Q: What does GGA-PBE give for ZrGeH2 in Pmm2, No. 25?
A: The mean atomic volume is 12.9 A^3/atom.

Q: What does GGA-PBEsol give for Ti4CrMoN6 in C2/m, No. 12 (uniaxial strain ∥ [100]: +1.2%)?
A: The magnetic moment is 0.19 μB/atom.

Task: estimate the PET-OMat-S (machine-learned potential) result for K4ZnAs2 in R-3m.
Answer: formation energy from the elements -0.46 eV atom⁻¹

Q: What does GGA-PBEsol give for Sc2Al2C2Si in R3m, No. 160?
A: The unit cell dimension a is 3.499 Å, the cell length c is 31.67 Å, the crystal density is 2.908 g/cm³ and the mean NN distance is 2.178 Å.

Q: What does rev-vdW-DF2 give for Sn4PtSe10 in P-3m1?
A: The mean atomic volume is 24.9 A^3/atom.

Task: estimate the DFT-LDA result for Au2AgPb in P-6m2, No. 187 (at 0.5 GPa) (remark: doubtful).
Answer: cell length c 16.55 Å

Q: What does r²SCAN give for Pb3Cd3S2Se4 in P4mm, No. 99 (-1.6% (110) biaxial strain)?
A: The calculated VBM–CBM gap is 0.00 eV.

Task: estimate the TPSS result for wurtzite zinc telluride.
Answer: mean atomic volume 29.1 A^3/atom
Experiment gives ZnTe (P63mc) a volume of 27.59 Å³/atom (diffraction).

Task: estimate the GGA-PBEsol result for ordered AgTa0.5Nb0.5O3 in R-3, No. 148 (uniaxially strained by +2% along [0001], zero transverse strain).
Answer: harmonic average of the effective mass of holes over crystal directions 1.570 m_0, E(ε) − E(0) 3.577 meV atom⁻¹ and uniaxial tensile stress (negative in compression) 5.245 GPa

Task: estimate the PET-OMat-S (machine-learned potential) result for Ge5C3 in Amm2, No. 38 (at 15 GPa).
Answer: mean atomic volume 13.4 A^3/atom

Q: What does TPSS give for CdTi4P4S in I4/mmm?
A: The calculated VBM–CBM gap is 0.00 eV.

Q: What does DFT-LDA give for Ge2SiN4 in I-42d, No. 122 (-0.75% (100) biaxial strain)?
A: The E(ε) − E(0) is 1.114 meV atom⁻¹ and the mean biaxial stress (tension positive) is -2.285 GPa.

Task: estimate the PBE0@PBE result for Pb2ZrSnO6 in R3m (+1.6% biaxial strain in the (0001) plane, other dimensions held) (remark: doubtful: the step to a band edge, which was taken from another method's bands, may not hold here).
Answer: calculated VBM–CBM gap 5.11 eV

Q: What does PW91 give for AgAuSn8 in C222, No. 21?
A: The formation energy from the elements is 0.01 eV atom⁻¹.

Task: estimate the PET-OMat-S (machine-learned potential) result for ordered TiGa0.5Al0.5 in Cmmm, No. 65 (remark: without LO-TO splitting).
Answer: maximum zone-center phonon frequency (no LO-TO splitting) 321 cm^-1

Q: What does non-SCC DFTB+LJ (tight binding) give for a sheet of MoS2 (+1.5% uniaxial strain along a shortest lattice vector)?
A: The calculated direct gap Eg,dir is 1.567 eV.

Task: estimate the revPBE+D3(BJ) result for ordered Cd0.5Zn0.5Te in P-4m2, No. 115.
Answer: mean atomic volume 30.8 A^3/atom

Q: What does GGA-PBE give for CuAl2O2S2 in Imma (+1.5% uniaxial strain along [010])?
A: The DOS near EF (about ±0.4 eV) is 0.255 states/eV per atom.

Q: What does GGA-PBEsol give for MnCoPd3Ni3 in P-4m2, No. 115?
A: The DOS near EF (about ±0.2 eV) is 1.111 states/eV per atom, the spin polarisation of the electronic states near the Fermi level is -65.66 % and the largest single-site spin moment (m_max) is 3.665 μB.

Q: What does GGA-PBEsol give for ordered PbGe2.5Si2.5 in P3m1, No. 156 (-0.8% (0001) biaxial strain)?
A: The DOS near EF (about ±0.4 eV) is 0.136 states/eV per atom, the E(ε) − E(0) is 1.206 meV atom⁻¹ and the mean biaxial stress (tension positive) is -1.038 GPa.

Task: estimate the PBEsol+U result for Sr2ScNbO6 in P4/mmm, No. 123 (remark: doubtful).
Answer: harmonic average of the effective mass of holes over crystal directions 0.749 m_0

Q: What does DFT-LDA give for alpha-Ta5Si3 in I4/mcm (+1% biaxial strain in the (001) plane, other dimensions held) (remark: doubtful)?
A: The E(ε) − E(0) is 5.274 meV atom⁻¹.

Q: What does GGA-PBE give for SnSb in P4/mmm (+1.5% uniaxial strain along [110])?
A: The lowest zone-centre optic mode frequency (negative when imaginary) is 19.60 cm^-1.

Q: What does r²SCAN give for marcasite FeTe2 in Pnnm?
A: The lowest zone-centre optic mode frequency (negative when imaginary) is 116.4 cm^-1.

Task: estimate the GGA-PBEsol result for zinc-blende copper monobromide (uniaxial strain ∥ [110]: +1.6%).
Answer: lowest zone-centre optic mode frequency (negative when imaginary) 140.2 cm^-1

Q: What does MACE-MPA-0 (machine-learned potential) give for sodium chromium oxide (NaCrO2) in C2/m, No. 12 (-1.5% (001) biaxial strain) (remark: doubtful)?
A: The E(ε) − E(0) is 4.908 meV atom⁻¹ and the mean biaxial stress (tension positive) is -4.964 GPa.

Q: What does GGA-PBE give for CsMnAs in P4/nmm?
A: The magnetic moment is 0.00 μB/atom.

Task: estimate the r²SCAN result for Ag3Cu2NiPb2 in Amm2, No. 38 (remark: doubtful: it includes the strain energy of another functional's geometry).
Answer: formation energy from the elements 0.21 eV atom⁻¹

Q: What does PW91 give for Mn2Ni2N in Cmmm, No. 65 (at 12 GPa)?
A: The DOS near EF (about ±0.2 eV) is 0.749 states/eV per atom, the spin polarisation of the electronic states near the Fermi level is -26.52 % and the largest single-site spin moment (m_max) is 2.448 μB.

Q: What does PBE+U give for Li4Ti5V3O16 in Cm?
A: The magnetic moment is 0.25 μB/atom.

Q: What does GGA-PBE give for InAlNSb in R3m, No. 160 (remark: doubtful)?
A: The average vF is 4.336 10⁵ m/s and the (ρλ)_c is 54.77 10⁻¹⁶ Ω m².

Q: What does GGA-PBEsol give for ordered In0.4Al0.4Ga0.2P in C2, No. 5?
A: The formation energy from the elements is -0.39 eV atom⁻¹.